Computed values

- BaAg2SiTe3S (Cm): r2SCAN+rVV10 enthalpy of formation -0.7 eV/atom
- hafnium(IV) oxide (HfO2) (P2_12_12): r²SCAN theoretical band-gap energy 4.7 eV; vs experimental value: HfO2 (P21/c): band gap 5.9 eV
- elemental lithium (Li) (Fm-3m): r²SCAN unscreened intraband plasma energy 6.89 eV, lowest volume plasmon energy E_p 7.41 eV, onset of interband transitions 3.25 eV, LSPR quality factor −ε′/ε″ (λ = 633 nm) 17, solar absorptance α_s (opaque) 5 %, visible transmittance T_vis at a film thickness of 10 nm 77 %; vs experimental value: Li (Im-3m): plasma energy 6.4 eV (Drude fit to optical data)
- C8H10Cl2O4Pb2 (P21/c): r2SCAN+rVV10 elastic constant C11 63.2 GPa, elastic constant C12 20.1 GPa, elastic constant C13 19.3 GPa, elastic constant C22 40.0 GPa, elastic constant C23 18.2 GPa, elastic constant C33 35.3 GPa
- Fe2Pd3Pt (Cmcm): r²SCAN relative change in magnetic moment per unit volumetric strain, (dM/M)/(dV/V) 0.32, bulk modulus 186 GPa
- Mg5Pt6Ga (Immm): r²SCAN ρλ along the worst axis 20.5 ×10⁻¹⁶ Ω m²
- Cs2InPuBr6 (P21/c): r2SCAN+U absolute local spin moment on Pu including SOC 4.64 μB
- YSc2Mg8 (C2/m): r²SCAN ρλ along the worst axis 22.3 ×10⁻¹⁶ Ω m²